At the rev-vdW-DF2 level, Zr2TiMoSi4 (space group Pm) (remark: doubtful: it includes the strain energy of another functional's geometry) shows a heat of formation of -0.67 eV/atom. According to r²SCAN, Nb2CoSi3 (space group Cmmm) has a heat of formation of -0.27 eV/atom. At the rev-vdW-DF2 level, monoclinic GePoTe (space group P21/m) shows a heat of formation of 0.05 eV/atom. At the PET-OMat-S (machine-learned potential) level, cubic MnAu2Sn (space group Fm-3m) shows a heat of formation of -0.06 eV/atom. At the rev-vdW-DF2 level, trigonal ordered CrS1.5Se0.5 (space group P3m1) shows a heat of formation of -0.73 eV/atom. According to GGA-PBEsol, orthorhombic K2Au2SnTe4 (space group C222) has a heat of formation of -0.37 eV/atom. According to r²SCAN, rhombohedral MgPb2Sn2Te5 (space group R3m) has a heat of formation of -0.49 eV/atom. According to vdW-DF2, trigonal InAl5PSb5 (space group P3m1) has a heat of formation of -0.33 eV/atom. At the r²SCAN level, orthorhombic Mg4SSe2Te (space group C222) (ordered variant in C222) shows a heat of formation of -1.39 eV/atom. According to r2SCAN+D3(BJ), orthorhombic Nb4Mo2Si3Ge (space group Immm) has a heat of formation of -0.57 eV/atom. At the GGA-PBEsol level, Hf3ZrSe8 (space group Pmmm) (remark: doubtful: it relaxed to a cell whose proportions differ from the given one's by over 8%) shows a heat of formation of -0.99 eV/atom. According to PET-OMAD-S+D3(BJ) (machine-learned potential), monoclinic Mg2HfZrN4 (space group P2/m) has a heat of formation of -1.68 eV/atom. According to MACE-MPA-0 (machine-learned potential), MnFe3 (space group R-3m) has a heat of formation of 0.06 eV/atom. At the LDA level, orthorhombic GaB4P4Sb (space group Imm2) (remark: doubtful: it includes the strain energy of another functional's geometry) shows a heat of formation of -0.11 eV/atom. At the GGA-PBEsol level, monoclinic Ni2GaS3 (space group Cm) (ordered variant in Cm) shows a heat of formation of -0.54 eV/atom. According to TPSS, orthorhombic MgCd2SSe2 (space group Imm2) has a heat of formation of -0.87 eV/atom. According to MS2, trigonal GaB3N3As (space group P3m1) (remark: doubtful: it includes the strain energy of another functional's geometry) has a heat of formation of -0.12 eV/atom. At the SCAN level, tetragonal Cs2GeClBr5 (space group I4mm) (remark: doubtful: it includes the strain energy of another functional's geometry) shows a heat of formation of -1.45 eV/atom. According to HSE06, trigonal VSn4S6Se4 (space group P3m1) (remark: doubtful: it includes the strain energy of another functional's geometry) has a heat of formation of -0.45 eV/atom. According to PET-OMAD-S (machine-learned potential), LaZn5 (space group F-43m) has a heat of formation of -0.08 eV/atom. In the lab, LaZn5 (P6/mmm) shows a formation enthalpy of -188.4 kJ/mol (powder, 298 K, solution calorimetry in liquid tin). At the rev-vdW-DF2 level, triclinic Hf2ZrSnS8 (space group P1) shows a heat of formation of -1.37 eV/atom. At the r²SCAN level, tetragonal Cu2MnGaSe4 (space group I-42m) (remark: doubtful: it includes the strain energy of another functional's geometry) shows a heat of formation of -0.56 eV/atom. At the optB86b-vdW level, rhombohedral Al6C3N2 (space group R-3m) (remark: doubtful: it includes the strain energy of another functional's geometry) shows a heat of formation of -0.62 eV/atom. According to MACE-MPA-0 (machine-learned potential), NbGe2 (space group Pnma) has a heat of formation of -0.29 eV/atom. Experiment gives NbGe2 (hexagonal, P6222) a formation enthalpy of -87.1 kJ/mol (298 K, derived from disproportionation temperature and thermodynamic data). According to SevenNet-0 (machine-learned potential), monoclinic Y2LuScS6 (space group C2/m) has a heat of formation of -2.03 eV/atom. According to AM05, trigonal Ti3MoRh2 (space group P-3m1) (remark: doubtful: it includes the strain energy of another functional's geometry) has a heat of formation of -0.64 eV/atom. According to SevenNet-0 (machine-learned potential), tetragonal La4Ni6Pt2SiGe7 (space group I-42m) has a heat of formation of -0.80 eV/atom. According to MACE-MPA-0 (machine-learned potential), D019 Fe3Ge (space group P63/mmc) has a heat of formation of -0.08 eV/atom. At the HSE06 level, trigonal Fe7Ni2 (space group P-3m1) (remark: doubtful: it includes the strain energy of another functional's geometry) shows a heat of formation of -0.07 eV/atom. At the LAK level, tetragonal GeSc2Te4 (space group I-4m2) (remark: doubtful: it includes the strain energy of another functional's geometry) shows a heat of formation of -0.77 eV/atom. At the GGA-PBEsol level, trigonal Nb2MoO6 (space group P-31c) shows a heat of formation of -2.41 eV/atom. According to GGA-PBEsol, monoclinic SrGe3Te4 (space group Pm) has a heat of formation of -0.45 eV/atom.